First-principles data

We ran r2SCAN+rVV10 on Mo4Se3S5 (Cm) (remark: doubtful) and found that its conduction-band effective mass is 0.65 m_e.
When SiC (No. 166) (-0.8% uniaxial deformation along [11-20]) is calculated with AM05 (remark: without LO-TO splitting), the highest optical phonon frequency at Γ is 944 cm-1. In the lab, unstrained SiC (3C (zinc blende), F-43m) shows a highest zone-centre phonon of 797.5 cm⁻¹ (292 K, FTIR reflectance).
We ran PBE on PtPdNi2Ge4 (Pm) (-2% uniaxial strain along [001]) and found that its density of states N(E) averaged over approximately EF ± 0.2 eV is 0.291 states/eV per atom, its strain energy per atom is 2.222 meV atom⁻¹ and its uniaxial stress (tension positive) is -2.278 GPa.
We ran PBEsol on NbSiC2 (No. 156) and found that its volume is 12.1 Å^3/atom.
We ran LDA on fluorite-type SnO2 (cell parameters taken from ZrO2) and found that its calculated band gap Eg is 0.41 eV. Experimentally, unstrained SnO2 (rutile, P42/mnm) has a band gap of 3.5 eV.
We ran CHGNet 0.3.0 (machine-learned potential) on BaNi2As2 (No. 12) (ε_biax = +2% in the (001) plane) and found that its strain energy per atom is 1.521 meV atom⁻¹ and its average in-plane stress (tensile positive) is 0.858 GPa.
We ran GW (G0W0@PBE) on Ga2AlP2As (P3m1) (+2% uniaxial strain along [1-100]) and found that its calculated band gap Eg is 1.91 eV.
We ran MACE-MPA-0 (machine-learned potential) on Bi2FeAlO6 (No. 146) (+3% uniaxial deformation along [0001]) and found that its strain energy per atom is 5.225 meV atom⁻¹ and its uniaxial stress (tension positive) is 4.385 GPa.
When CoAlNi (No. 156) is calculated with MACE-MPA-0 (machine-learned potential), the C44 is 69.27 GPa, the highest Γ-point phonon frequency of the simulation cell is 312.2 cm-1, the Hill-averaged Poisson ratio is 0.309, the aggregate compressional wave velocity VP is 6.089 km/s, the transverse sound velocity vt of the polycrystalline aggregate is 3.203 km/s and the Debye characteristic temperature from elastic data is 466.8 K.
We ran r2SCAN on Sn6SeTe5 (No. 10) and found that its mass density is 6.288 g cm⁻³, its average nearest-neighbor distance ⟨dNN⟩ is 3.125 angstrom, its unit-cell edge length a is 7.727 angstrom, its lattice parameter b is 4.467 angstrom, its c lattice constant is 10.93 angstrom and its ∠(a, c) of the conventional cell is 90.01 degrees.
We ran PBEsol on Fe3GaN (No. 221) (remark: doubtful: a missing or small moment may come from starting with too little spin, or none) and found that its volume is 10.0 Å^3/atom.
When SnSi3CGe3 (No. 25) (ε_biax = -1.2% in the (001) plane) is calculated with PBEsol, the density of states N(E) averaged over approximately EF ± 0.2 eV is 0.198 states/eV per atom, the strain energy per atom is 2.654 meV atom⁻¹ and the average in-plane stress (tensile positive) is -1.780 GPa.
We ran r2SCAN+D3(BJ) on AgVO3 (Fd-3m) (on the lattice of AgTaO3) and found that its hole effective mass (harmonic mean over directions) is 0.871 m_e.
We ran SevenNet-l3i5+D3(BJ) (machine-learned potential) on ordered Mg0.2Zn0.8O (No. 160) and found that its formation energy per atom is -1.69 eV atom⁻¹.
When CdSc2SnO6 (No. 187) is calculated with MACE-MPA-0 (machine-learned potential), the volume is 13.6 Å^3/atom.
We ran MACE-MPA-0 (machine-learned potential) on ordered ZnIn0.5Al1.5O4 (No. 8) (ε_biax = -4.5% in the (100) plane) and found that its volume is 10.2 Å^3/atom.
We ran GW (G0W0@PBEsol) on ordered Na0.5Li0.5NbO3 (No. 146) and found that its calculated Eg^dir is 5.949 eV.
We ran PET-OMat-S (machine-learned potential) on Y2GeO5 (C2/c) (+2.4% biaxial strain in the (100) plane, other dimensions held) and found that its strain energy per atom is 9.966 meV atom⁻¹ and its average in-plane stress (tensile positive) is 4.417 GPa.
We ran LDA on alpha-GeTe (No. 160) (remark: without LO-TO splitting) and found that its highest optical phonon frequency at Γ is 129 cm-1. As measured, it has a highest zone-centre phonon of 140 cm⁻¹ (rhombohedral, A1 mode, Raman).
When MgFeO2 (No. 47) (ε_biax = -0.5% in the (001) plane) is calculated with MACE-MPA-0 (machine-learned potential) (remark: doubtful), the strain energy per atom is 0.269 meV atom⁻¹ and the average in-plane stress (tensile positive) is -0.834 GPa.
When CrAu4 (No. 87) (AFM, alternating (110) planes) is calculated with PBEsol, the density of states N(E) averaged over approximately EF ± 0.4 eV is 0.452 states/eV per atom and the maximum site-projected spin moment is 4.063 Bohr magnetons. In experiments on CrAu4 (Au4X structure, I4/m), the ordered moment is 3.2 μB (for Cr, literature magnetic measurement).
We ran MS2 on CoPt2NiSi4 (No. 6) (6 GPa) and found that its density of states N(E) averaged over approximately EF ± 0.2 eV is 0.275 states/eV per atom.
We ran HSEsol on CuInSSe (No. 25) ([100] axis strained by -2.25%, remaining dimensions unchanged) and found that its calculated Eg^dir is 0.888 eV. As measured, unstrained CuInSSe (alloy, I-42d) has a band gap of 1.2 eV.
We ran Stillinger-Weber (force field) on Hg3S2Se (No. 9) and found that its B0 is 62 GPa.
We ran SevenNet-0 (machine-learned potential) on Li2IrReO6 (R3) (+2% biaxial strain in the (0001) plane, other dimensions held) and found that its strain energy per atom is 6.895 meV atom⁻¹ and its average in-plane stress (tensile positive) is 5.164 GPa.
When a 2D form of ordered NbSe1.5Te0.5 is calculated with r2SCAN, the density of states N(E) averaged over approximately EF ± 0.2 eV is 0.789 states/eV per atom.
When TiTaMo6 (No. 123) (6 GPa) is calculated with PET-MAD-S 1.6 (machine-learned potential), the volume is 15.5 Å^3/atom.
When Nb6SiAs (No. 200) (cell parameters taken from V6SiAs) is calculated with r2SCAN, the calculated band gap Eg is 0.00 eV.
When AlB2-type TaB2 (No. 191) (ε_biax = -0.75% in the (0001) plane) is calculated with PBEsol, the lowest zone-centre optic mode frequency (negative when imaginary) is 418.4 cm-1.
When ordered TiSi0.5Ge0.5N2O (No. 1) (ε_biax = -1% in the (001) plane) is calculated with PBE, the conduction-band effective mass is 2.94 m_e.
We ran PBEsol on BaCaZrSnO6 (No. 216) and found that its volume is 13.9 Å^3/atom.
When TaHf2VC2 (No. 8) is calculated with PET-OMAD-S (machine-learned potential), the B0 is 171 GPa.